Computed values

[r2SCAN+rVV10] PtNi (space group R-3m), +1% biaxial strain in the (11-20) plane, other dimensions held: magnetic moment per atom = 0.57 μB per atom; vs observed: unstrained Ni0.5Pt0.5 (alloy, Fm-3m): saturation moment per atom 0.22 μB (average moment per atom)